rSCAN run on MoReAg2O6 [R-3, #148] (remark: doubtful: it includes the strain energy of another functional's geometry) finished: enthalpy of formation = -1.36 eV per atom
HSE06@PBE run on cubic CdF2, -3.6% biaxial strain in the (001) plane, other dimensions held finished: calculated electronic band gap = 5.36 eV; vs experiment: unstrained CdF2 (cubic fluorite, Fm-3m): band gap = 8.0 eV
r2SCAN meta-GGA run on PbBi2SnO6 [P4/mmm] finished: density of electronic states g(E) within roughly 0.2 eV on either side of the Fermi level = 0.155 states/eV per atom
SCAN run on Ti4N4SO [Cm, #8] finished: calculated lowest direct band-gap energy E_dir = 2.268 eV
HSE06@PBE run on ordered Mg0.5Zn0.5O [P3m1, #156], +2% uniaxial strain along [0001] finished: calculated electronic band gap = 3.34 eV; vs experiment: Mg0.5Zn0.5O (alloy, P63mc): band gap = 4.5 eV (film)
DFT (PBEsol) run on rock-salt YN finished: aggregate compressional wave velocity V_P = 7.576 km s⁻¹, S-wave velocity of the polycrystalline material = 4.645 km s⁻¹, Debye temperature derived from elastic moduli = 628.8 K
DFT (PBE) run on InLuO3 [C2/m, #12] finished: volume = 13.9 Å³ per atom
DFT (PBEsol) run on Zn5HgS6 [P3m1] finished: enthalpy of formation = -0.70 eV per atom
DFT (PBEsol) run on WSe2, nanosheet, +2% biaxial strain in its plane finished: IP = 5.24 eV
DFT (PBE) run on CoCu7 [Pmmm, #47] finished: calculated density = 8.824 g/cc, mean distance to the closest neighbouring atom = 2.531 Å, cell length a = 2.536 Å, lattice parameter b = 3.651 Å, unit-cell parameter c = 10.24 Å, average nearest-neighbor distance at the 12-coordinate Cu site = 2.561 Å
DFT (PBEsol) run on Na2O6BrCl [Cm, #8] finished: average nearest-neighbor distance at the 19-coordinate Na site = 3.408 Å
DFT-LDA run on W2SSeTe2 [P3m1, #156], +3% biaxial strain in the (0001) plane, other dimensions held finished: ΔE vs. the undeformed cell = 24.55 meV atom⁻¹, half-trace of the in-plane stress tensor (compression negative) = 5.943 GPa
SCAN run on W3MoGe2Si6 [C2/m] finished: density of electronic states g(E) within roughly 0.4 eV on either side of the Fermi level = 0.119 states/eV per atom
DFT (PBEsol) run on marcasite-type RuTe2 [Pnnm] finished: softest optical mode frequency at q = 0 (negative if unstable) = 101.6 cm-1
PET-MAD-S 1.6 (machine-learned potential) run on Cd6SeTe5 [P-3m1] (remark: without LO-TO splitting) finished: highest optical phonon frequency at Γ = 132 cm-1
DFT (PBEsol) run on Sn2GeSiO8 [Cmmm, #65] finished: softest optical mode frequency at q = 0 (negative if unstable) = 120.5 cm-1, orientationally averaged electronic relative permittivity ε_r,∞ = 4.353
DFT (PBEsol) run on AlScYN3 [I4mm, #107], at 3 GPa finished: volume = 11.5 Å³ per atom
DFT (PBEsol) run on perovskite KMgF3 [Pm-3m], +2% biaxial strain in the (001) plane finished: volume = 13.0 Å³ per atom; vs experiment: unstrained KMgF3 (Pm-3m): volume = 12.70 Å³/atom (diffraction)
DFT (PBE) run on RbCsGe2Br6 [P4/mmm, #123] finished: enthalpy of formation = -1.18 eV per atom
DFT (PBEsol) run on Ti2SrBaO6 [Fm-3m, #225] finished: calculated electronic band gap = 1.86 eV; vs experiment: Ba0.5Sr0.5TiO3 (alloy, Pm-3m): optical gap = 3.05 eV (film, spin-coated at 5500 rpm on Si(100), annealed 850 C, reflectance Tauc plot)
PBEsol+D3(BJ) run on Sr [Im-3m], +1.6% biaxial strain in the (001) plane, other dimensions held finished: density of electronic states g(E) within roughly 0.2 eV on either side of the Fermi level = 1.198 states/eV per atom
DFT (PBEsol) run on ordered Hf0.5Zr0.5O2 [Pc, #7], -0.8% uniaxial strain along [001] finished: ΔE vs. the undeformed cell = 0.762 meV atom⁻¹, uniaxial stress (tension positive) = -2.547 GPa
r2SCAN meta-GGA run on AlGa2As3 [P3m1, #156] finished: volume = 22.8 Å³ per atom
rev-vdW-DF2 run on cubic AlN [F-43m, #216] finished: bulk modulus K = 198 GPa; vs experiment: AlN (P63mc): bulk modulus = 201 GPa